First-principles data

W2Ni15AlSb2 (tungsten nickel aluminum antimonide) (#166) | DFT (r2SCAN) | mean atomic volume 11.9 A^3/atom
Zr5TaSb3 (Immm) | DFT (r2SCAN) | mean atomic volume 22.2 A^3/atom
TiIr4Ga3 intermetallic (#229) | DFT (r2SCAN) | mean atomic volume 14.1 A^3/atom
YRhMoO6 (yttrium rhodium molybdenum oxide) (#33) | DFT (r2SCAN) | mean atomic volume 11.7 A^3/atom
Th10Pt8Sn5 intermetallic (#127) | DFT (r2SCAN) | mean atomic volume 25.6 A^3/atom
NaGaSi (P63/mmc) | DFT (PBEsol) | mean atomic volume 22.3 A^3/atom
ZrAl4C4 (zirconium aluminum carbide) (#164) | hybrid DFT (HSE06) | mean atomic volume 11.7 A^3/atom
CsOCN (Ima2) | DFT (r2SCAN) | mean atomic volume 21.3 A^3/atom
α-PbO2-type germania | SCAN | mean atomic volume 9.2 A^3/atom; vs observed: GeO2 (P42/mnm): volume = 9.21 Å³/atom (diffraction)
Cd2Au2O7 (cadmium gold oxide) (#227) | r²SCANh | mean atomic volume 12.0 A^3/atom
Li4Mg2Mn2Sc3AlO12 (P2) | r²SCAN+U | mean atomic volume 9.7 A^3/atom
Rb2Ba3RhTa3O13 (#63) | r²SCAN+rVV10 | mean atomic volume 14.3 A^3/atom
LuNi4In (F-43m) | DFT (r2SCAN) | mean atomic volume 13.8 A^3/atom
Ba13Ta16O48 (barium tantalum oxide) (#123) | DFT (r2SCAN) | mean atomic volume 13.9 A^3/atom
Rb4W4O13 (rubidium tungsten oxide) (#123) | DFT (r2SCAN) | mean atomic volume 13.7 A^3/atom
Sr3SnNb8O24 (C2) | DFT (r2SCAN) | mean atomic volume 12.9 A^3/atom